{"compound": "rhombohedral LaYGa₂O₆", "space_group": "R32", "method": "DFT-PBE", "electron effective mass [electron masses]": 0.49}
{"compound": "half-Heusler ZrPdSn", "system": "biaxially strained by -1.5% in the (111) plane", "method": "hybrid DFT (HSE06)", "calculated smallest direct gap [eV]": 1.330}
{"compound": "wurtzite SiGe", "system": "-3.6% [0001] uniaxial strain", "method": "DFT (r2SCAN)", "volume [Å³ per atom]": 20.7}
{"compound": "orthorhombic CrFeNi₂", "space_group": "Pmmm", "system": "biaxially strained by +1.6% in the (001) plane", "method": "MEAM (force field)", "energy relative to the unstrained cell [meV/atom]": 5.270, "mean in-plane stress, positive in tension [GPa]": 4.553}
{"compound": "1T-PtSe₂", "system": "using the PtS₂ cell parameters", "method": "r2SCAN+D3(BJ)", "mean distance to the nearest neighbour [Å]": 2.468, "mean distance from the Se site to its 3 nearest neighbours [Å]": 2.468}
{"compound": "TaMn2", "space_group": "P63/mmc", "method": "revTPSS", "density of states within about 0.4 eV of the Fermi level [states/eV per atom]": 1.266, "spin polarisation near the Fermi level [%]": 4.74}
{"compound": "SiSn", "space_group": "P-3m1", "method": "GFN1-xTB (tight binding)", "volume [Å³ per atom]": 26.4}
{"compound": "trigonal Y₂CdSe₄", "space_group": "P3m1", "system": "at 1.5 GPa", "method": "hybrid DFT (HSE06)", "calculated smallest direct gap [eV]": 1.401}
{"compound": "tetragonal MnNi₂Si", "space_group": "P4₂/mmc", "method": "DFT-PBE", "remark": "not the ground state", "spin polarisation near the Fermi level [%]": -30.79, "largest spin moment on one atom [μB]": 3.125}
{"compound": "monoclinic InGaO₃", "space_group": "Cm", "method": "HSE06+D4", "calculated smallest direct gap [eV]": 3.173, "experiment": "InGaO3 (β-Ga2O3 type, C2/m): band gap = 3.3 eV (approximate)"}
{"compound": "W₃MoS₇Te", "system": "2D form, biaxial strain ε∥ = +1.2%", "method": "PW91", "electron effective mass [electron masses]": 0.35}
{"compound": "TiSnS₄", "system": "2D form", "method": "revPBE", "electron affinity [eV]": 6.24}
{"compound": "Al2SeS", "system": "sheet", "method": "HSE06@PBE", "calculated smallest direct gap [eV]": 3.467}
{"compound": "trigonal HfZrS₄", "space_group": "P3̄m1", "system": "-4.5% [11̄00] uniaxial strain", "method": "LDA (VWN)", "remark": "doubtful: the gap is so narrow that the bands may be inverted", "hole mass (harmonic mean over directions) [m_e]": 0.318}
{"compound": "C54-TiSi₂", "system": "biaxially strained by +1% in the (001) plane", "method": "DFT-PBEsol", "density of states within about 0.2 eV of the Fermi level [states/eV per atom]": 0.364, "energy relative to the unstrained cell [meV/atom]": 2.746, "mean in-plane stress, positive in tension [GPa]": 3.241}
{"compound": "orthorhombic HfSnO₄", "space_group": "Pnc2", "method": "mBJ", "remark": "doubtful", "hole mass (harmonic mean over directions) [m_e]": 2.646}
{"compound": "Cs2CdHgCl6", "space_group": "Fm-3m", "method": "DFT-PBE", "lowest optical phonon at the zone centre (negative if imaginary) [cm⁻¹]": -87.44}
{"compound": "monoclinic Na₂Ga₂S₃Se", "space_group": "Pm", "method": "DFT-PBE", "density of states within about 0.2 eV of the Fermi level [states/eV per atom]": 0.119}
{"compound": "ZrTaNbN3", "space_group": "Imm2", "method": "DFT (r2SCAN)", "formation energy [eV per atom]": -1.39}
{"compound": "Fe2Co3Pt", "space_group": "Cmmm", "system": "-1% biaxial strain in the (001) plane", "method": "DFT-PBE", "volume [Å³ per atom]": 12.2}
{"compound": "trigonal CdHgTe₂", "space_group": "P3m1", "system": "biaxially strained by -1% in the (0001) plane", "method": "DFT-PBEsol", "energy relative to the unstrained cell [meV/atom]": 1.813, "mean in-plane stress, positive in tension [GPa]": -0.779}
{"compound": "rhombohedral AgPO₃", "space_group": "R3m", "method": "PBE0@PBE", "calculated band gap [eV]": 3.93}
{"compound": "Cs2AgSbBr6 double perovskite", "space_group": "Fm-3m", "method": "LAK", "electron effective mass [electron masses]": 0.29}
{"compound": "cubic ZnSe", "system": "biaxially strained by -3% in the (001) plane", "method": "DFT-PBE", "remark": "doubtful", "mean electronic relative permittivity": 7.378, "long-wavelength refractive index (mean over directions)": 2.716, "experiment": "unstrained ZnSe (F-43m): refractive index = 2.4 (mean value); unstrained ZnSe (zincblende, F-43m): electronic permittivity = 6.1"}
{"compound": "trigonal Ga₃PAs₂", "space_group": "P3m1", "method": "PET-OMat-S (machine-learned potential)", "volume [Å³ per atom]": 22.8}
{"compound": "tetragonal TiWO₅", "space_group": "I4mm", "system": "at 3 GPa", "method": "DFT-PBE", "volume [Å³ per atom]": 17.3}
{"compound": "B2NP", "space_group": "P-6m2", "method": "rev-vdW-DF2", "formation energy [eV per atom]": 0.13}
{"compound": "BaSrV2O6", "space_group": "P-6m2", "system": "no spin", "method": "DFT-PBEsol", "remark": "doubtful: the cell may not be fully relaxed", "volume [Å³ per atom]": 12.8}
{"compound": "monoclinic CdZnW₂O₈", "space_group": "P2", "system": "+2.4% [100] uniaxial strain", "method": "PBE0@PBE", "calculated band gap [eV]": 5.44}
{"compound": "cubic TiS₂", "space_group": "Fd3̄m", "system": "biaxially strained by +2.25% in the (001) plane", "method": "PET-OMAD-S+D3(BJ) (machine-learned potential)", "remark": "without LO-TO splitting", "highest zone-center phonon [cm⁻¹]": 380}
{"compound": "orthorhombic Hf₃SiO₈", "space_group": "Immm", "method": "DFT (r2SCAN)", "electron effective mass [electron masses]": 0.88}
{"compound": "orthorhombic Nb₂O₅", "space_group": "Cmmm", "method": "PET-OMAD-S (machine-learned potential)", "volume [Å³ per atom]": 13.8, "experiment": "Nb2O5 (C2/c): volume = 11.91 Å³/atom (diffraction)"}